DFT results

| compound | symmetry | case | method | remark | result | measured |
|---|---|---|---|---|---|---|
| BN | F-43m | +2% biaxial strain in the (001) plane, other dimensions held | PBE+D4 | - | lowest ω_opt(Γ) (< 0 if imaginary) 992.0 cm-1; average electronic part of the relative permittivity 4.644 | unstrained BN (zincblende, F-43m): electronic permittivity 4.5 |
| GeSi₁₁ | Pmm2 | +3% strain applied along the [010] axis | GFN1-xTB (tight binding) | - | electron effective mass 0.42 m_0 | - |
| wurtzite InSb | P63mc | +0.8% biaxial strain in the (0001) plane | MACE-MPA-0+D3(BJ) (machine-learned potential) | without LO-TO splitting | highest Γ-point phonon frequency 180 cm-1 | unstrained InSb (zincblende, F-43m): highest zone-centre phonon 179.6 cm⁻¹ (300 K, polarized micro-Raman) |
| GaSbSeTe2 | Imm2 | - | PBEsol | - | calculated energy gap 0.0 eV | - |
| CdSnPAs | R3m | -2.4% uniaxial strain along [0001], other dimensions held | PBEsol | - | D(E) averaged from about 0.2 eV below to about 0.2 eV above EF 0.221 states/eV per atom; mean Fermi velocity ⟨vF⟩ 3.727 10⁵ m/s; energy difference ΔE with respect to the unstrained lattice 4.824 meV per atom; σ (uniaxial, tension positive) -2.311 GPa | - |
| NaTlO | P63mc | - | r²SCAN | - | electron effective mass 0.29 m_0 | - |
| HfSe2 | P-3m1 | at 2 GPa | HSE06 | doubtful: the step to a band edge, which was taken from another method's bands, may not hold here | calculated energy gap 0.6 eV | HfSe2 (P-3m1) at ambient pressure: band gap 1.1 eV |
| ScSi2NbO8 | I-4m2 | - | r²SCAN | - | electron effective mass 2.10 m_0 | - |
| Ni₄SiGe₃ | Pm | +2.4% biaxial (010) strain at constant perpendicular cell length | CHGNet 0.3.0 (machine-learned potential) | - | energy difference ΔE with respect to the unstrained lattice 10.93 meV per atom; half-trace of the in-plane stress tensor (compression negative) 5.026 GPa | - |
| Ta₂NbCo₉ | P3̄m1 | at 10 gigapascals | PBEsol | - | mean atomic volume 11 Å3/atom | - |
| LaAu | Cmcm | +1% (001) biaxial strain | r²SCAN | - | D(E) averaged from about 0.2 eV below to about 0.2 eV above EF 0.701 states/eV per atom; mean Fermi velocity ⟨vF⟩ 4.696 10⁵ m/s; energy difference ΔE with respect to the unstrained lattice 1.298 meV per atom; half-trace of the in-plane stress tensor (compression negative) 0.709 GPa | - |
| Mn2CoCuSb2 | R3m | - | PBE | - | a 4.204 Å; unit-cell edge length c 20.62 Å; mass per unit volume 7.509 g cm⁻³; avg. NN distance rNN 2.525 Å | - |
| Ga₄PAsSb₂ | P1 | +2.25% strain applied along the [100] axis | PBE | - | energy difference ΔE with respect to the unstrained lattice 3.522 meV per atom; σ (uniaxial, tension positive) 1.986 GPa | - |
| MoRe₃S₄Te₄ | R3m | -1.5% (0001) biaxial strain | PBE | - | D(E) averaged from about 0.4 eV below to about 0.4 eV above EF 0.245 states/eV per atom; energy difference ΔE with respect to the unstrained lattice 4.446 meV per atom; half-trace of the in-plane stress tensor (compression negative) -2.148 GPa | - |
| MoO₃-II | - | - | HSE06@PBE | - | calculated direct gap Eg,dir 4.277 eV | MoO3 (orthorhombic alpha-MoO3, Pnma): smallest direct gap 3.2 eV (nanostructure, diffuse reflectance spectroscopy) |
| Hf₂Ti₃B₂C₃ | Cm | - | PBE | - | D(E) averaged from about 0.2 eV below to about 0.2 eV above EF 0.307 states/eV per atom | - |
| TaWMoN₃ | R3 | - | r²SCAN | - | calculated energy gap 0.0 eV | - |
| Hf4Ni3P8 | P-4m2 | - | r²SCAN | doubtful: it includes the strain energy of another functional's geometry | ΔEf -1.0 eV/atom | - |
| Ga₂AlN₃ | Immm | -1% strain applied along the [100] axis | PBEsol | - | lowest ω_opt(Γ) (< 0 if imaginary) 168.8 cm-1; average electronic part of the relative permittivity 6.891 | - |
| cubic NbN | - | with the lattice vectors of HfN | PBE | - | D(E) averaged from about 0.2 eV below to about 0.2 eV above EF 0.564 states/eV per atom; mean Fermi velocity ⟨vF⟩ 7.477 10⁵ m/s; isotropic shear modulus μ (Hill approximation) 96.62 GPa; isotropic Young's modulus in the Voigt–Reuss–Hill (VRH) scheme 252.2 GPa; C11 430.1 GPa; C12 108.3 GPa | unstrained NbN (Fm-3m): shear modulus 165 GPa (Voigt average of elastic constants measured by neutron scattering), Young's modulus 400 GPa (sound velocity), C11 608 GPa (295 K, neutron scattering), C12 134 GPa (295 K, neutron scattering) |
| Ag4CuNiGe2 | Pmm2 | - | PBE | - | mass per unit volume 9.019 g cm⁻³; avg. NN distance rNN 2.698 Å; a 4.428 Å; b lattice parameter 5.613 Å; unit-cell edge length c 5.178 Å; average Ge-site bond length (12 nearest neighbors) 2.830 Å | - |
| ZrHfO₄ | P4̄m2 | +1% (001) biaxial strain | GW (G0W0 from PBE) | - | calculated direct gap Eg,dir 5.763 eV | - |
| Pb2SO5 | C2/m | +2% biaxial strain in the (001) plane | HSE06@PBE | - | calculated direct gap Eg,dir 4.426 eV | - |
| Ga₂PAs | P3m1 | -1% (101̄0) biaxial strain | PBEsol | - | energy difference ΔE with respect to the unstrained lattice 2.449 meV per atom; half-trace of the in-plane stress tensor (compression negative) -1.734 GPa | - |